Calculated properties

DFT-r2SCAN run on Ti9N (space group P63/mmc) finished: formation energy per atom = -0.40 eV atom⁻¹
DFT-r2SCAN run on InBaHO2 (space group P4/mmm) finished: formation energy per atom = -1.78 eV atom⁻¹
DFT-r2SCAN run on Th2Co17 (space group R-3m) finished: density = 9.96 g/cm3, decomposition energy (negative if stable) = -5 meV atom⁻¹, E_coh = 4.91 eV atom⁻¹, density of states at the Fermi level = 1.02 per eV per atom
DFT-r2SCAN run on Ba5AuSb3 (space group P63/mcm) finished: partial charge on gold from Bader analysis = -0.92 e
DFT-r2SCAN run on HgPaO2(PO4) (space group P4/nmm), no spin finished: density = 4.81 g/cm3, E_coh = 5.56 eV atom⁻¹
DFT-r2SCAN run on CaGe2 (space group P-3m1) finished: density = 4.34 g/cm3, decomposition energy (negative if stable) = -54 meV atom⁻¹, E_coh = 3.84 eV atom⁻¹, density of states at the Fermi level = 0.13 per eV per atom
DFT-r2SCAN run on Zn2AuIrLi2 (space group P-3m1) finished: formation energy per atom = -0.39 eV atom⁻¹
r²SCAN+rVV10 run on V2RbOTe2 (space group P4/mmm) finished: modulus of elasticity in shear = 33 GPa, elastic modulus (E) = 82 GPa
PBE0 run on AlO2H (space group Cm) finished: theoretical band gap = 8.49 eV
DFT-r2SCAN run on CuSi4P3 (space group Pmm2) finished: V/N = 18.5 A^3/atom
DFT-r2SCAN run on PdCdF6 (space group R-3) finished: V/N = 13.5 A^3/atom [experimental value: volume = 13.40 Å³/atom (diffraction)]
DFT-HSE06 run on β-GaNaO2 finished: magnetization M = 0.00 μB per atom
DFT-PBEsol run on KNbC4N4 (space group P422) finished: V/N = 15.1 A^3/atom
r²SCAN+U run on Sr2CrTcO6 (space group C2/m) finished: V/N = 11.8 A^3/atom
DFT-r2SCAN run on CoHf3B3 (space group Cmcm) finished: density = 12.09 g/cm3, decomposition energy (negative if stable) = 151 meV atom⁻¹, E_coh = 6.71 eV atom⁻¹, density of states at the Fermi level = 0.46 per eV per atom
DFT-PBE run on Rb3AlF6 (space group Fm-3m) finished: formation energy per atom = -3.12 eV atom⁻¹
DFT-PBE run on EuAsTe (space group Pnma) finished: density = 7.11 g/cm3, decomposition energy (negative if stable) = 124 meV atom⁻¹, E_coh = 3.45 eV atom⁻¹, density of states at the Fermi level = 1.31 per eV per atom
DFT-PBE run on α-ErLiO2 finished: V/N = 12.6 A^3/atom [experimental value: volume = 12.53 Å³/atom (diffraction)]
r²SCAN+rVV10 run on CuCsCl3 (space group P-3) finished: largest atomic magnetic moment = 0.57 Bohr magnetons, spontaneous magnetization = 0.00 T, energy change from FM to the most stable non-FM ordering = -5 meV per magnetic atom [experimental value: CuCsCl3 (phase not stated): ordered moment = 0.58 μB (for Cu, 4.2 K, neutron diffraction)]
r²SCAN, from the elastic constants run on ZrCaN2 (space group R-3m) finished: longitudinal elastic wave velocity of the polycrystalline aggregate = 8.42 km s⁻¹, polycrystalline transverse sound velocity = 5.17 km s⁻¹, elastic Debye temperature = 717 K
r²SCAN+U run on BaMgCo4O7 (space group Imm2) finished: magnetization M = 0.15 μB per atom
r²SCAN+rVV10 run on AlYBaSe4 (space group P21) finished: magnetization M = 0.00 μB per atom
DFT-PBE run on Sc2Tl (space group P63/mmc) finished: magnetization M = 0.26 μB per atom
DFT-r2SCAN run on AlOCl (space group Pca21) finished: V/N = 19.2 A^3/atom [experimental value: AlOCl (Pmmn): volume = 16.71 Å³/atom (diffraction)]